DFT results

formula & space group & system & method & remark & volume [Å³ per atom] & experimental value \\
\hline
GdGeO & C2/m & - & SevenNet-l3i5 (machine-learned potential) & - & 18.3 & - \\
orthorhombic Mo-V compound Mo$_3$V & Cmcm & - & MACE-MPA-0 (machine-learned potential) & - & 15.2 & - \\
trigonal GeSiSn & P3m1 & - & DFT-LDA & - & 24.5 & - \\
trigonal As$_2$Ga$_3$InN$_2$ & P3m1 & - & LAK & - & 18.6 & - \\
cubic cesium potassium rhodium chloride (Cs$_2$KRhCl$_6$) & Fm$\bar{3}$m & - & PET-OMat-S (machine-learned potential) & - & 31.5 & - \\
tetragonal copper gallium aluminum selenide (Cu$_2$GaAlSe$_4$) & I$\bar{4}$2m & - & r2SCAN+D4+SOC & - & 21.4 & - \\
hexagonal Pt-Ga compound Pt$_5$Ga & P$\bar{6}$2m & - & r2SCAN meta-GGA & - & 15.2 & - \\
tetragonal silver copper antimonide (AgCuSb) & P4/nmm & - & PET-MAD-S 1.6 (machine-learned potential) & - & 18.8 & - \\
Cu2ZnSnS2Se2 & C2 & - & r2SCAN meta-GGA & - & 21.4 & - \\
TaPt5 & Cmmm & at 8 GPa & EAM (force field) & - & 15.1 & - \\
tetragonal strontium rhodium arsenide (SrRh$_2$As$_2$) & I4/mmm & - & MS2 & - & 19.5 & - \\
orthorhombic Ta-W-Al compound Ta$_4$W$_3$Al & Pmmm & - & SOGGA & - & 16.5 & - \\
WZ AlAs & - & pressurized to 1 GPa & HSE03 & - & 22.6 & AlAs (F-43m) at ambient pressure: volume = 22.67 Å³/atom (diffraction) \\
trigonal Al$_6$AsN$_2$P$_3$ & P3m1 & - & GGA-PBEsol & - & 17.2 & - \\
monoclinic Hg3STeSe & #9 & - & HSE06 hybrid DFT & - & 30.1 & - \\
rock-salt CdO & - & ε$_{biax}$ = +1.6% in the (001) plane & HSE06 hybrid DFT & - & 13.2 & unstrained CdO (Fm-3m): volume = 12.94 Å³/atom (diffraction) \\
3R-MoSe$_2$ & - & - & GFN1-xTB (tight binding) & doubtful: it relaxed to a cell whose proportions differ from the given one's by over 8% & 20.2 & - \\
rhombohedral As$_6$Ga$_5$In$_3$P$_2$ & R3m & ε$_{biax}$ = -0.8% in the (0001) plane & HSE06 hybrid DFT & - & 24.0 & - \\
Cs2SrCaCl6 & Fm-3m & - & PET-MAD-S 1.6+D3(BJ) (machine-learned potential) & - & 33.3 & - \\
triclinic ClFPtTe & P$\bar{1}$ & - & rev-vdW-DF2 & - & 20.8 & - \\
orthorhombic Cd$_2$S$_3$Se$_2$Zn$_3$ & Imm2 & ε$_{biax}$ = +3% in the (010) plane & GGA-PBEsol & - & 23.4 & - \\
orthorhombic tantalum niobium molybdenum phosphide (TaNb$_2$MoP$_4$) & Pmm2 & - & r2SCAN meta-GGA & - & 15.5 & - \\
HfCuGe & P-6m2 & - & HSE06 hybrid DFT & - & 16.0 & - \\
tetragonal strontium tin sulfide (SrSn$_2$S$_3$) & I4/mmm & - & PET-OMAD-S (machine-learned potential) & - & 24.8 & - \\
CuO & F-43m & - & GGA-PBEsol & - & 11.0 & CuO (C2/c): volume = 10.13 Å³/atom (diffraction) \\
orthorhombic Cu$_2$O$_6$SiSn & Pmm2 & - & r2SCAN+D3(BJ) & not the ground state & 11.7 & - \\
cubic Hf-Ga compound HfGa$_7$ & Fm$\bar{3}$m & - & GGA-PBEsol & - & 17.2 & - \\
Sc2NiZn & Amm2 & - & SevenNet-l3i5 (machine-learned potential) & - & 18.5 & - \\
tetragonal Ta-In compound Ta$_3$In & P4/mmm & ε$_{biax}$ = +2.4% in the (100) plane & WC & - & 18.9 & - \\
tetragonal Mg-Zr-Cu compound MgZr$_4$Cu & P4/mmm & - & r2SCAN meta-GGA & - & 21.3 & - \\
tetragonal ordered Sn$_{0.5}$Ge$_{0.5}$As & I$\bar{4}$2d & - & vdW-DF3-opt1 & - & 24.6 & - \\
rhombohedral platinum telluride (PtTe) & R3m & - & r2SCAN+SOC & - & 22.6 & PtTe (P63/mmc): volume = 19.93 Å³/atom (diffraction) \\